Formula	Space group	Case	Method	Remark	Result	measured
rhombohedral AsCd2Cl	R3m, rhombohedral	-	PET-MAD-S 1.6 (machine-learned potential)	without LO-TO splitting	top optical phonon 226 cm-1	-
Ni	Fm-3m	neutral Ni interstitial, 27-atom cell	PBE	-	largest shift of a host atom 0.332 Å	-
BN	-	(110) film, about 9 Å thick, with Al for the outermost B	HSE06@PBE	-	electron affinity 2.39 eV	-
rock-salt CaSe(001) slab	Fm-3m, cubic	14.9 Å thick	RPBE	-	ionization energy 4.59 eV	-
hexagonal Mo2SSe3	P-6m2, hexagonal	Sb at the Mo position (Sb_Mo) (site 1 of 3), substituted fraction x = 1/12	PBE+D3(BJ)	-	substitution energy 4.40 eV	-
tetragonal AlMn2Zn	P4/mmm, tetragonal	-	PBEsol	-	density of states within about 0.2 eV of the Fermi level 0.684 states/eV per atom; mean Fermi velocity 3.711 10⁵ m/s; spin polarisation near the Fermi level -46.77 %; largest spin moment on one atom 2.456 μB	-
rock-salt MgO(001) slab	-	8.5 Å thick	PBE	-	electron affinity 1.71 eV	MgO (rocksalt, Fm-3m): electron affinity 0.85 eV (300 K)
spinel CdIn2O4	Fd-3m	-	PBE	-	calculated band gap 0.89 eV	-
orthorhombic MgO4Zn3	Pmm2, orthorhombic	-	WC	-	calculated widest gap near the Fermi level 1.156 eV; calculated gap between filled and empty levels 1.156 eV	Mg0.25Zn0.75O (alloy, wurtzite, P63mc): band gap 3.8 eV (film, 300 K, optical absorption)
tetragonal Cd2SSe2Zn(100) slab	I-4m2, tetragonal	6.3 Å thick	r2SCAN+D3(BJ)	-	surface energy 0.57 J/m2	-
rhombohedral CuNa3O2	R-3c, rhombohedral	-	PBE	-	lattice constant a 6.783 Å; lattice constant c 13.72 Å	-
TiSi2-type Ge2Ti	-	-	PBE	-	density of states within about 0.2 eV of the Fermi level 0.374 states/eV per atom	-
In3Ga3P5As	Cm	Zn substituting for In (next to 2 As and 2 P), 16.7% Zn	RPBE	-	calculated widest gap near the Fermi level 0.667 eV; calculated gap between filled and empty levels 0.000 eV	-
orthorhombic O3SiZn	Imm2, orthorhombic	neutral vacancy on the O sublattice (V_O) (site 1 of 4), 30-atom supercell	PBEsol	-	mean outward shift of the defect site's first shell of neighbours -0.237 Å; largest shift of a host atom 0.808 Å	-
trigonal As2S6TiTl2(10-10) slab	P-3, trigonal	5.7 Å thick	PW91	-	electron affinity 3.90 eV	-
Zn4SnGeSi2N8	P1	-	PBE	-	mean distance from Sn to its 4 nearest neighbours 2.060 Å	-